DFT results

ordered Zr0.5Ti0.5O2 in Pmmm, no. 47, +2.4% uniaxial strain along [010]
functional: r2SCAN
unit-cell edge length a: 3.101 Å
b-axis length: 6.849 Å
c: 6.743 Å
theoretical density: 4.709 g/cm3
mean nearest-neighbour distance: 2.020 Å
shortest center-to-vertex distance in the O coordination polyhedron: 1.999 Å
experiment: unstrained Zr0.5Ti0.5O2 (orthorhombic, Pbcn): density 5.15 g/cm³ (theoretical density from unit cell)

Zn2Cd3Te4Se in Cm, no. 8
functional: HSE06
unit-cell edge length a: 14.73 Å
b-axis length: 4.449 Å
c: 10.97 Å
theoretical density: 5.606 g/cm3
mean nearest-neighbour distance: 2.669 Å
β angle of the conventional unit cell: 119.4 °

Mo4Nb in C2/m, no. 12
functional: r2SCAN
unit-cell edge length a: 13.10 Å
b-axis length: 4.495 Å
c: 2.756 Å
theoretical density: 9.849 g/cm3
mean nearest-neighbour distance: 2.719 Å
β angle of the conventional unit cell: 97.92 °

ordered Sn1.5Si1.5N4 in C2, no. 5, +0.5% uniaxial strain along [001]
functional: HSE06
unit-cell edge length a: 9.701 Å
b-axis length: 7.000 Å
c: 6.787 Å
theoretical density: 5.461 g/cm3
mean nearest-neighbour distance: 1.795 Å
shortest center-to-vertex distance in the Si coordination polyhedron: 1.702 Å

Au2Pd10SeS in I4/mmm, no. 139, -1% uniaxial strain along [001]
functional: r2SCAN
unit-cell edge length a: 5.663 Å
c: 13.91 Å
theoretical density: 11.68 g/cm3
mean nearest-neighbour distance: 2.565 Å
shortest center-to-vertex distance in the Se coordination polyhedron: 2.507 Å
longest Se–neighbour distance in the first coordination sphere: 2.507 Å

IrRu5 in Cmmm, -2% biaxial strain in the (001) plane
functional: r2SCAN
unit-cell edge length a: 3.725 Å
b-axis length: 11.17 Å
c: 3.869 Å
theoretical density: 14.40 g/cm3
mean nearest-neighbour distance: 2.625 Å
shortest center-to-vertex distance in the Ru coordination polyhedron: 2.612 Å

antiperovskite Ca3SnO in Pm-3m, -0.75% uniaxial strain along [111]
functional: HSE06
unit-cell edge length a: 4.824 Å
theoretical density: 3.772 g/cm3
mean nearest-neighbour distance: 2.610 Å
shortest center-to-vertex distance in the Sn coordination polyhedron: 3.401 Å
longest Sn–neighbour distance in the first coordination sphere: 3.421 Å
mean lateral strain ε_lat: 0.108 %
experiment: unstrained Ca3SnO (cubic antiperovskite, Pm-3m): a = 4.83 Å

PtCo8 in I4/mmm, no. 139, -0.5% uniaxial strain along [110]
functional: PBEsol
unit-cell edge length a: 7.472 Å
c: 3.533 Å
theoretical density: 11.22 g/cm3
mean nearest-neighbour distance: 2.413 Å
shortest center-to-vertex distance in the Pt coordination polyhedron: 2.537 Å
longest Pt–neighbour distance in the first coordination sphere: 2.549 Å

Al3Ga5Se7S in P3m1, no. 156
functional: r²SCAN+D3(BJ)
unit-cell edge length a: 3.727 Å
c: 32.19 Å
theoretical density: 4.351 g/cm3
mean nearest-neighbour distance: 2.434 Å
shortest center-to-vertex distance in the Ga coordination polyhedron: 2.374 Å
longest Ga–neighbour distance in the first coordination sphere: 2.481 Å

CuCo6Ta in P4/mmm, no. 123, +1% uniaxial strain along [001]
functional: PBEsol
unit-cell edge length a: 3.566 Å
c: 7.137 Å
theoretical density: 10.95 g/cm3
mean nearest-neighbour distance: 2.480 Å
shortest center-to-vertex distance in the Ta coordination polyhedron: 2.521 Å
longest Ta–neighbour distance in the first coordination sphere: 2.579 Å

NiPtRu4 in Pm, no. 6, Amm2 order
functional: r2SCAN
unit-cell edge length a: 2.702 Å
b-axis length: 4.269 Å
c: 7.078 Å
theoretical density: 13.63 g/cm3
mean nearest-neighbour distance: 2.598 Å

Ga2STe2 in C2/m
functional: r²SCAN+D3(BJ)
unit-cell edge length a: 15.15 Å
b-axis length: 4.059 Å
c: 11.16 Å
theoretical density: 4.691 g/cm3
mean nearest-neighbour distance: 2.388 Å
β angle of the conventional unit cell: 118.3 °

Ti in Fm-3m
functional: r2SCAN
unit-cell edge length a: 4.111 Å
theoretical density: 4.577 g/cm3
mean nearest-neighbour distance: 2.907 Å
experiment: Ti (fcc, Fm-3m): a = 4.02 Å (film, nanostructure, nanocrystalline, initial growth stage, ion-beam sputtered); Ti (α, hcp, P63/mmc): density 4.507 g/cm³

CuAgAl2Te4 in P1, +3% biaxial strain in the (001) plane
functional: HSE06
unit-cell edge length a: 7.778 Å
b-axis length: 7.778 Å
c: 8.551 Å
theoretical density: 5.015 g/cm3
mean nearest-neighbour distance: 2.624 Å
shortest center-to-vertex distance in the Al coordination polyhedron: 2.530 Å

Nb2Si3C5 in I-4m2, -1.2% biaxial strain in the (001) plane
functional: r2SCAN
unit-cell edge length a: 3.157 Å
c: 23.48 Å
theoretical density: 4.685 g/cm3
mean nearest-neighbour distance: 1.941 Å
shortest center-to-vertex distance in the C coordination polyhedron: 1.892 Å
longest C–neighbour distance in the first coordination sphere: 2.094 Å

MoTiZr2N4 in P2/m, no. 10
functional: r2SCAN
unit-cell edge length a: 5.342 Å
b-axis length: 3.161 Å
c: 5.506 Å
theoretical density: 7.262 g/cm3
mean nearest-neighbour distance: 2.188 Å
β angle of the conventional unit cell: 109.9 °